Simulation summary

Within GGA-PBEsol, α-hafnium is found to have an average volume per atom of 21.7 A^3/atom. In experiments on Hf (P63/mmc), the volume is 22.35 Å³/atom (diffraction). 4H-silicon carbide (space group P6_3mc) (+4.5% biaxial strain parallel to (0001)) was studied in Vashishta (force field), where its E_strain equals 51.20 meV per atom and its avg. in-plane stress (+ = tension) equals 16.43 GPa. orthorhombic ordered Hf0.5Zr0.5GeSe4 (space group C222) (4 GPa) was studied in GGA-PBEsol, where its average volume per atom equals 21.7 A^3/atom. Within GGA-PBE, tetragonal TiRuPtSi2 (space group I-4m2) (with the lattice vectors of ZrRuPtSi2) is found to have a ρλ figure of merit for c-axis transport of 9.314 10⁻¹⁶ Ω m². tetragonal RuAl2 (space group I4/mmm) (uniaxially strained by +2% along [100]) was studied in GGA-PBEsol, where its lowest optical phonon frequency at Γ (imaginary shown as negative) equals 249.7 cm^-1. Within GGA-PBE, cubic LiCo3C (space group Pm-3m) is found to have an elastic modulus C12 of 78.81 GPa, an elastic modulus C44 of 63.89 GPa, a Poisson's ratio (Hill) of 0.284, a speed of sound (longitudinal, polycrystalline) of 6.973 km/s, a v_t (polycrystal) of 3.828 km/s and a Debye temperature (elastic) of 583.8 K. SiO2 (space group C2) was studied in GGA-PBE, where its heat of formation equals -2.76 eV/atom. Measurements on SiO2 (cristobalite) find a formation enthalpy of -909.5 kJ/mol (298 K). magnesium oxide was studied in PET-OMAD-S (machine-learned potential), where its bulk modulus K equals 163 GPa. As measured, it has a bulk modulus of 162 GPa (300 K).